Computed values

Within MACE-MPA-0 (machine-learned potential), zinc-blende CuI is found to have an average volume per atom of 28.2 Å^3/atom. In the lab, it shows a volume of 29.08 Å³/atom (diffraction).

Within WC, TaNiSi4 [R-3m] is found to have a density of states within about 0.2 eV of the Fermi energy of 0.468 states/eV per atom.

Within DFT (PBE), YLuAl2O6 [#164] (ε_biax = +2% in the (0001) plane, all other strains zero) is found to have a nearest-neighbor distance averaged over all atoms of 1.957 Å, a minimum first-shell distance around O of 1.834 Å and a longest center-to-vertex distance in the O coordination polyhedron of 2.013 Å.

InGaNAs [#160] (under uniaxial strain of +2% in the [0001] direction) was studied in r2SCAN meta-GGA, where its density of states within about 0.2 eV of the Fermi energy equals 0.103 states/eV per atom.

Within PBE+D3(BJ), In3GaSe2S2 [#156] is found to have an electron effective mass of 0.11 m0.

GaAl2N3 [#156] (P3m1-type order, 17% pairs of dissimilar atoms) was studied in MACE-MPA-0+D3(BJ) (machine-learned potential), where its average volume per atom equals 10.8 Å^3/atom.

HfZr2Nb2N5 [#71] was studied in DFT (PBEsol), where its average volume per atom equals 11.2 Å^3/atom.

Within DFT (PBE), Mg5Zn3O8 [#160] is found to have a length of lattice vector a of 3.012 Å, a unit cell dimension c of 60.31 Å, a density ρ of 4.684 g/cm^3 and a nearest-neighbor distance averaged over all atoms of 2.138 Å.

Within PW91, Sc2InAlN4 [#156] is found to have an average volume per atom of 13.8 Å^3/atom.

CSi11 [#156] was studied in SevenNet-l3i5 (machine-learned potential), where its E_f equals 0.17 eV per atom.

Within AM05, SbTe [#164] is found to have a calculated band gap Eg of 0.00 eV.

Within HSE06@PBE, a free-standing 2D crystal of Mg2SnBr6 is found to have a calculated Eg^dir of 4.013 eV.

ScBi2FeO6 [#146] (ε_biax = +1% in the (0001) plane) was studied in PBEsol+U (remark: doubtful), where its electron effective mass equals 2.70 m0.

Within revPBE, HgZn4S5 [R3m] (-0.5% uniaxial strain along [1-100]) is found to have a calculated Eg^dir of 1.222 eV.

SnGeSi2O8 [#143] (P = 6 GPa) was studied in r2SCAN meta-GGA, where its electron effective mass equals 0.54 m0.

CuNi4AlSe8 [#216] was studied in DFT-LDA, where its average volume per atom equals 17.8 Å^3/atom.

Within rSCAN, NbPI [#187] (remark: doubtful: it includes the strain energy of another functional's geometry) is found to have an E_f of -0.29 eV per atom.

SnSi7 [#215] (under uniaxial strain of +0.5% in the [110] direction) was studied in GFN1-xTB (tight binding), where its softest optical mode frequency at q = 0 (negative if unstable) equals 70.09 cm-1.

Within DFT (PBE), L11 NiCu is found to have a density of states within about 0.2 eV of the Fermi energy of 0.908 states/eV per atom and a Fermi velocity averaged over the Fermi surface of 3.339 10⁵ m/s.

Within DFT (PBEsol), ZrTiN2 [P-6m2] (+1.5% biaxial strain in the (0001) plane, other dimensions held) (remark: without LO-TO splitting) is found to have a top zone-centre optical mode of 662 cm-1.

Within rev-vdW-DF2, WMoTe4 [P-6m2] is found to have an average volume per atom of 25.4 Å^3/atom.

Within RPBE, Mn3AlC [#221] (P = 5 GPa) is found to have a calculated band gap Eg of 0.00 eV.

Within PBE+D3(BJ), GeF4 [#139] (remark: without LO-TO splitting) is found to have a top zone-centre optical mode of 752 cm-1.

Ge2SbAlTe5 [#156] (P = 3 GPa) was studied in DFT-LDA, where its average volume per atom equals 25.4 Å^3/atom.

Cu3GaO3 [#155] was studied in DFT (PBEsol), where its density of states within about 0.2 eV of the Fermi energy equals 0.781 states/eV per atom.

SnNiPF [#123] was studied in DFT (PBEsol), where its softest optical mode frequency at q = 0 (negative if unstable) equals -138.1 cm-1.

A free-standing 2D crystal of WS2 (ε_biax = +1.6% in plane) was studied in DFT (PBE), where its calculated band gap Eg equals 1.45 eV.

Within DFT-LDA, orthorhombic SiSe2 [#72] (remark: doubtful: it relaxed to a cell whose proportions differ from the given one's by over 8%) is found to have an electron effective mass of 0.49 m0.

Within DFT-LDA, GeSi2O6 [#21] is found to have an average volume per atom of 14.4 Å^3/atom.

Within DFT (PBE), Mg3CdZn4Te8 [#6] is found to have a calculated band gap Eg of 1.23 eV.

Mg5Zn2O7 [#12] was studied in DFT (PBE), where its average volume per atom equals 9.8 Å^3/atom.

Within DFT (PBE), CoZn [#191] (opposite spins on successive (0001) layers) is found to have a length of lattice vector a of 4.890 Å, a unit cell dimension c of 4.219 Å, a density ρ of 7.088 g/cm^3 and a nearest-neighbor distance averaged over all atoms of 2.476 Å.